DFT results

* As3 Bi1 Y4 (space group Cmmm): r²SCAN electronic density of states near the Fermi level (within about 0.2 eV) 0.091 states/eV per atom
* As2 La2 Pd1 (space group P6₃/mmc), at 1.5 GPa: r²SCAN electronic density of states near the Fermi level (within about 0.2 eV) 0.178 states/eV per atom
* C2 N3 Si2 V3 (space group R3m): DFT-LDA electronic density of states near the Fermi level (within about 0.2 eV) 0.562 states/eV per atom, spin polarisation in the vicinity of the Fermi level 7.88 %, largest atomic spin magnetic moment 0.353 μ_B
* SrCaIrPtSn4 (space group Amm2): r²SCAN electronic density of states near the Fermi level (within about 0.2 eV) 0.372 states/eV per atom
* Fe1 Ni4 Ru1 (space group Pmmm): GGA-PBEsol electronic density of states near the Fermi level (within about 0.2 eV) 1.028 states/eV per atom, spin polarisation in the vicinity of the Fermi level 1.48 %, largest atomic spin magnetic moment 2.682 μ_B
* In2 Si5 (space group R3̄m): WC (remark: doubtful) electronic density of states near the Fermi level (within about 0.2 eV) 0.386 states/eV per atom
* Al4 Co1 Cu1 Ti2 (space group R3̄m), +0.5% biaxial strain in the (11-20) plane: GGA-PBEsol electronic density of states near the Fermi level (within about 0.2 eV) 0.843 states/eV per atom, energy relative to the unstrained structure 0.344 meV/atom, mean biaxial stress (tension positive) 0.783 GPa
* Ag1 Y1 (space group Cmcm): AM05 electronic density of states near the Fermi level (within about 0.2 eV) 0.945 states/eV per atom, mean Fermi velocity ⟨v_F⟩ 3.133 10⁵ m/s
* Mg3Lu4Al (space group P4/mmm), +1.2% biaxial strain in the (001) plane: AM05 electronic density of states near the Fermi level (within about 0.2 eV) 0.839 states/eV per atom
* Ca2 N5 W2 (space group C2/m), on the lattice of Sr2W2N5: MS-PBEl electronic density of states near the Fermi level (within about 0.2 eV) 0.182 states/eV per atom
* Ag2 Cu4 In2 Pd1 (space group C2/m): HSE (remark: doubtful: it relaxed to a cell whose proportions differ from the given one's by over 8%) electronic density of states near the Fermi level (within about 0.2 eV) 0.259 states/eV per atom
* Ta3 W1 (space group Immm): HSE electronic density of states near the Fermi level (within about 0.2 eV) 0.737 states/eV per atom, mean Fermi velocity ⟨v_F⟩ 5.830 10⁵ m/s, arithmetic mean of the Voigt and Reuss shear moduli 91.81 GPa, modulus of elasticity (Hill average) 243.0 GPa, Hill-averaged Poisson ratio 0.324, polycrystalline longitudinal elastic wave velocity v_l 4.514 km/s
* Cu8 V1 (space group I4/mmm): GGA-PBEsol (remark: not the ground state) electronic density of states near the Fermi level (within about 0.2 eV) 0.757 states/eV per atom, spin polarisation in the vicinity of the Fermi level 31.82 %, arithmetic mean of the Voigt and Reuss shear moduli 47.58 GPa, modulus of elasticity (Hill average) 130.0 GPa, c11 256.0 GPa, c12 78.71 GPa
* Dy1 O1 Sn1 (space group P4/nmm): HSE12s (remark: not the ground state) electronic density of states near the Fermi level (within about 0.2 eV) 0.170 states/eV per atom, spin polarisation in the vicinity of the Fermi level -1.98 %, largest atomic spin magnetic moment 4.956 μ_B
* Al5 Fe1 Hf1 (space group P4/mmm), at 10 GPa: HSE12 electronic density of states near the Fermi level (within about 0.2 eV) 0.249 states/eV per atom
* Zr6PdSe2 (space group P-62m), at 5 GPa: HSE electronic density of states near the Fermi level (within about 0.2 eV) 0.375 states/eV per atom
* Al4 Mn1 Ni2 (space group R3̄m): GGA-PBEsol electronic density of states near the Fermi level (within about 0.2 eV) 0.645 states/eV per atom, spin polarisation in the vicinity of the Fermi level -65.42 %, largest atomic spin magnetic moment 1.852 μ_B, MAE per atom (> 0 for easy axis) -0.023 meV/atom, MAE per unit volume (positive for easy-axis anisotropy) -0.278 MJ/m³, atomic orbital magnetic moment (most magnetic element) 0.031 μ_B
* Ca1 O1 Ru2 S5 (space group Cm), -1% uniaxial strain along [100]: GGA-PBEsol electronic density of states near the Fermi level (within about 0.2 eV) 0.374 states/eV per atom, energy relative to the unstrained structure 0.523 meV/atom, uniaxial normal stress (compression negative) -0.947 GPa
* omega-phase titanium, +2.4% shear strain between [11-20] and [1-100]: r²SCAN electronic density of states near the Fermi level (within about 0.2 eV) 0.847 states/eV per atom, mean Fermi velocity ⟨v_F⟩ 2.174 10⁵ m/s, energy relative to the unstrained structure 2.001 meV/atom, shearing stress 1.545 GPa
* Ag1 Sb2 Te4 (space group P3m1): HSE electronic density of states near the Fermi level (within about 0.2 eV) 0.365 states/eV per atom
* Bi1 Ga2 Mg5 (space group I4/mmm), +1.6% biaxial strain in the (001) plane: GGA-PBEsol electronic density of states near the Fermi level (within about 0.2 eV) 0.416 states/eV per atom, energy relative to the unstrained structure 2.595 meV/atom, mean biaxial stress (tension positive) 1.052 GPa
* BaMgIn3 (space group I-4m2), +1.5% uniaxial strain along [100]: GGA-PBEsol electronic density of states near the Fermi level (within about 0.2 eV) 0.332 states/eV per atom, energy relative to the unstrained structure 0.957 meV/atom, uniaxial normal stress (compression negative) 0.860 GPa
* Lu1 Sc1 Si1 (space group I4/mmm), -3% biaxial strain in the (001) plane: LAK electronic density of states near the Fermi level (within about 0.2 eV) 0.953 states/eV per atom
* KAc2OsSe6 (space group Fm-3m): WC electronic density of states near the Fermi level (within about 0.2 eV) 1.013 states/eV per atom, spin polarisation in the vicinity of the Fermi level 5.94 %, largest atomic spin magnetic moment 0.469 μ_B
* Co1 Ni1 (space group Pm3̄m): PBEsol+SOC electronic density of states near the Fermi level (within about 0.2 eV) 1.711 states/eV per atom, largest atomic spin magnetic moment 1.652 μ_B, max. abs. orbital moment on a single atom 0.099 μ_B; vs experimental value: Co1 Ni1 (alloy, Fm-3m): ordered moment = 1.8 μB (for Co, neutron diffuse scattering)
* VTe2 (space group P63mc), at 2 GPa: SOGGA11 electronic density of states near the Fermi level (within about 0.2 eV) 0.892 states/eV per atom
* Cu2 Pd1 Si1 (space group P4/mmm): WC electronic density of states near the Fermi level (within about 0.2 eV) 0.395 states/eV per atom
* La1 O1 Sc1 (space group P4/nmm): TM electronic density of states near the Fermi level (within about 0.2 eV) 1.111 states/eV per atom
* C4 Mo1 Nb3 (space group I4/mmm): MS1 electronic density of states near the Fermi level (within about 0.2 eV) 0.411 states/eV per atom
* FeNi5 (space group P4/mmm): r²SCAN electronic density of states near the Fermi level (within about 0.2 eV) 0.958 states/eV per atom, spin polarisation in the vicinity of the Fermi level -69.02 %, largest atomic spin magnetic moment 2.968 μ_B
* Cr1 Ir6 Ti1 (space group P4/mmm): GGA-PBEsol electronic density of states near the Fermi level (within about 0.2 eV) 0.700 states/eV per atom, spin polarisation in the vicinity of the Fermi level 27.87 %, largest atomic spin magnetic moment 0.827 μ_B, MAE per atom (> 0 for easy axis) -0.094 meV/atom, MAE per unit volume (positive for easy-axis anisotropy) -1.095 MJ/m³, atomic orbital magnetic moment (most magnetic element) 0.014 μ_B
* Li3NiH6 (space group C2/m), on the lattice of Li3RhH6: MS1 electronic density of states near the Fermi level (within about 0.2 eV) 0.265 states/eV per atom